Benchmark for Np2O5 (C2/c)

Formation energy: calculated: r2SCAN meta-GGA -3.316 eV/atom | expt.: -2163 kJ/mol, or -3.202 eV per atom (formation enthalpy, at 298 K)